Calculated properties

We ran LDA+U on Sr$_{5}$CaMg$_{2}$Ag$_{4}$ (space group #139) (cell parameters taken from BaSr$_{5}$Mg$_{2}$Ag$_{4}$) and found that its average DOS within approximately ±0.4 eV of the Fermi level is 0.779 states/eV per atom.

We ran HSE06 on orthorhombic indium vanadate ([010], [001] shear strain component = +2.25%) and found that its lowest zone-center optical phonon frequency (negative if imaginary) is 109.3 1/cm.

We ran CHGNet 0.3.0 (machine-learned potential) on KLiCu$_{2}$Br$_{4}$ (space group #23) (+1% [010] uniaxial strain) and found that its E$_{strain}$ is 0.093 meV atom⁻¹ and its applied uniaxial stress (σ > 0 for tension) is 0.104 GPa.

We ran HISS on Sn$_{3}$SeS$_{5}$ (space group #146) and found that its calculated min. direct gap is 2.552 eV.

We ran PBEsol on Ba$_{3}$AlO$_{4}$F (space group #140) and found that its static k value is 23.8.

When K$_{2}$ZnGeCl$_{6}$ (space group #146) (biaxially strained by +3% in the (10-10) plane) is calculated with r²SCAN, the volume per atom is 32.6 Å³ per atom.

When tetragonal silicon disulfide (space group #122) (biaxially strained by +1.6% in the (001) plane) is calculated with PBEsol, the lowest zone-center optical phonon frequency (negative if imaginary) is 113.3 1/cm, the average lattice thermal conductivity at 300 K is 10.96 W/(m K), the basal-plane (⊥ c) lattice thermal conductivity at T = 300 K is 10.28 W/(m K), the phonon thermal conductivity along the c-axis at 300 K is 12.31 W/(m K) and the average lattice thermal conductivity of the isotopically pure crystal at 300 K is 11.12 W/(m K).

We ran PBEsol on MoAs$_{2}$ (molybdenum diarsenide) (space group #187) and found that its volume per atom is 18.6 Å³ per atom. Experimentally, MoAs2 (C2) has a volume of 16.77 Å³/atom (diffraction).

We ran LDA on CaIn$_{2}$O$_{4}$ (calcium indate) (space group #63) and found that its calculated electronic band gap is 1.69 eV. In experiments on CaIn2O4 (orthorhombic, Pnma), the band gap is 3.88 eV (powder, diffuse reflectance).

We ran SCAN+rVV10 on MnNiSe$_{2}$ (space group #115) (remark: doubtful: it relaxed to a cell whose proportions differ from the given one's by over 8%) and found that its total magnetic moment per atom is 0.75 μB/atom.

We ran SevenNet-0 (machine-learned potential) on K$_{2}$Ca$_{2}$BiAs (space group #99) and found that its E$_{form}$ is -0.74 eV/atom.

When In4As3Sb (space group R3m) is calculated with GFN1-xTB (tight binding), the volume per atom is 29.7 Å³ per atom.